First-principles data

When Al3BGaP5 (R3m) is calculated with PET-MAD-S 1.6 (machine-learned potential), the formation energy is -0.47 eV/atom. When ordered SrS0.2Se0.8 (Immm) is calculated with PBEsol, the calculated band gap is 2.05 eV. We ran PBEsol on MnNa2SnTe4 (P-4) and found that its mean electron effective mass is 0.64 m_e. We ran PET-OMat-S (machine-learned potential) on Ga4NP3 (Pm-3m) and found that its volume is 15.5 Å³/atom. When CuV7 (I4/mmm) is calculated with HSE06, the volume is 12.9 Å³/atom. We ran HSE06 on Pt4Ru5 (I4/mmm) (+3% uniaxial strain parallel to [110]) and found that its calculated band gap is 0.00 eV. When CoTl2 (Fddd) is calculated with r2SCAN, the formation energy is 0.35 eV/atom. When AsGa6P5 (R3) is calculated with r2SCAN, the hole mass (harmonic mean over directions) is 0.262 m_e. When LiAlSnPbO6 (R3) is calculated with LDA, the volume is 10.8 Å³/atom. We ran r2SCAN on AlB2-type TiB2 (P6/mmm) (+3.6% uniaxial strain along [11-20], other dimensions held) and found that its mean distance to the nearest neighbour is 1.958 Å, its shortest distance from Ti to its first shell of neighbours is 2.375 Å and its longest distance from Ti to its first shell of neighbours is 2.412 Å. We ran r2SCAN on CsRbBr2F4 (R-3m) and found that its elastic constant C13 is 16.63 GPa, its elastic constant C33 is 47.65 GPa, its elastic constant C44 is 11.90 GPa, its Poisson's ratio (Hill average) is 0.320, its longitudinal speed of sound in a polycrystal is 2.754 km/s and its transverse speed of sound in a polycrystal is 1.417 km/s. We ran PBEsol on Mn3Pt (Pm-3m) (120° magnetically ordered state) and found that its density of states within about 0.2 eV of the Fermi level is 0.559 states/eV per atom, its mean Fermi velocity is 3.194 10⁵ m/s and its largest spin moment on one atom is 2.484 μB. Experimentally, Mn3Pt (Pm-3m) has an ordered moment of 3 μB (for Mn, give or take 0.3, at 77 K, by neutron diffraction, on a powder). We ran PBEsol on ordered Na0.5Li0.5NbSe2 (P-3m1) and found that its formation energy is -1.10 eV/atom. We ran PET-OMat-S (machine-learned potential) on Ag3BrI2 (Imm2) and found that its volume is 34.7 Å³/atom. We ran HSE06 on ordered Sn0.5Ge0.5Sc2S4 (R3m) (at the lattice parameters of SnGeSc4Se8) and found that its mean electron effective mass is 0.95 m_e. We ran PBEsol on AlAs2BGaP (P1) (P1-type order, 50% pairs of dissimilar atoms) (remark: doubtful: it relaxed to a cell whose proportions differ from the given one's by over 8%) and found that its formation energy is -0.14 eV/atom. We ran r2SCAN+SOC on Fe2SnZr (Fm-3m) (at the lattice parameters of ZrRu2Sn) and found that its density of states within about 0.2 eV of the Fermi level is 1.253 states/eV per atom, its largest spin moment on one atom is 2.660 μB and its largest orbital moment on one atom, in size is 0.114 μB. When NiPt2W3 (P4/mmm) is calculated with HSE06, the volume is 14.4 Å³/atom. We ran r2SCAN+D3(BJ) on C2CuN3 (Cmcm) (+1% uniaxial strain parallel to [001]) (remark: doubtful) and found that its hole mass (harmonic mean over directions) is 1.071 m_e. When AlB4P3Sb2 (Imm2) is calculated with PET-MAD-S 1.6 (machine-learned potential), the elastic Debye temperature is 576.3 K. We ran PBEsol on LiNa2SbSe4 (I-4) (at the lattice parameters of Na2LiPSe4) and found that its calculated smallest direct gap is 1.074 eV. When N6Zn (C2) (-1% biaxial strain parallel to (001)) is calculated with PBEsol, the calculated smallest direct gap is 3.342 eV. We ran BEEF-vdW on TiMo3 (Fm-3m) (+2% biaxial strain in the (111) plane) and found that its volume is 16.1 Å³/atom. We ran PET-OMat-S (machine-learned potential) on LaRuSi2V (I-4m2) and found that its bulk modulus is 116 GPa.